{"formula": "Si3H10Cl2N2O4", "sg": "P-1", "xc": "HSE06+D3(BJ)", "remark": "doubtful: the cell isn't fully relaxed", "computed smallest direct gap [eV]": 6.343, "hole mass (harmonic mean over directions) [m_e]": 3.489}
{"formula": "Sr2SiPtO6", "sg": "I4/m", "case": "on the lattice of Sr2TiPtO6", "xc": "N12", "computed smallest direct gap [eV]": 0.209}
{"formula": "magnesium cadmium telluride (MgCd3Te4)", "sg": "P-4m2", "case": "on the lattice of MgZn3Te4", "xc": "r²SCANh", "computed smallest direct gap [eV]": 2.688}
{"formula": "C10H5ClO3", "sg": "P-1", "case": "at 2 GPa", "xc": "HSE06+D3(BJ)", "computed smallest direct gap [eV]": 3.867}
{"formula": "BrI", "sg": "Cmcm", "case": "-3% biaxial strain in the (001) plane", "xc": "rev-vdW-DF2", "remark": "doubtful: it relaxed to a cell whose proportions differ from the given one's by over 8%", "computed smallest direct gap [eV]": 1.154}
{"formula": "InGa5BP7", "sg": "R3m", "xc": "GGA-PBEsol", "remark": "doubtful: the gap is so narrow that the bands may be crossed or inverted", "computed smallest direct gap [eV]": 0.019}
{"formula": "C6H6N2O4S", "sg": "Cc", "case": "at 4.5 GPa", "xc": "rVV10", "computed smallest direct gap [eV]": 2.160}
{"formula": "chalcopyrite ZnSiAs2", "case": "-3.6% biaxial strain in the (110) plane, other dimensions held", "xc": "GW (G0W0@HSE06)", "computed smallest direct gap [eV]": 1.504, "measured": "unstrained ZnSiAs2 (I-42d): smallest direct gap 2.13 eV (300 K, A transition, electroreflectance)"}
{"formula": "ZrS3", "sg": "Cmcm", "case": "+1.5% uniaxial strain along [001]", "xc": "MN12-SX", "computed smallest direct gap [eV]": 2.103, "measured": "unstrained ZrS3 (ZrSe3 type, P21/m): smallest direct gap 2.57 eV (single crystal, E perpendicular to b, optical absorption)"}
{"formula": "LaAuO2", "sg": "Pnnm", "xc": "optB88-vdW", "computed smallest direct gap [eV]": 2.422}
{"formula": "Ca3P2", "sg": "P63/mmc", "xc": "HSE", "computed smallest direct gap [eV]": 2.381, "median energy of the optical transitions [eV]": 5.008}
{"formula": "calcium aluminum sulfide (CaAl2S4)", "sg": "I422", "case": "+0.8% uniaxial strain along [100]", "xc": "evGW0@r²SCAN", "computed smallest direct gap [eV]": 5.595, "measured": "unstrained CaAl2S4 (Fddd): band gap 4.63 eV (single crystal, 300 K, optical energy gap)"}
{"formula": "Ba2GeSe2S2", "sg": "P21/m", "xc": "HSE", "computed smallest direct gap [eV]": 2.909}
{"formula": "hafnium zirconium selenide (Hf4ZrSe10)", "case": "sheet", "xc": "HISS+SOC", "computed smallest direct gap [eV]": 2.293}
{"formula": "C14H16Cl2N2O6", "sg": "P-1", "xc": "B1WC", "computed smallest direct gap [eV]": 2.573}
{"formula": "C14H14Cl2N2OHg", "sg": "P-1", "xc": "r²SCAN+D4", "computed smallest direct gap [eV]": 2.260}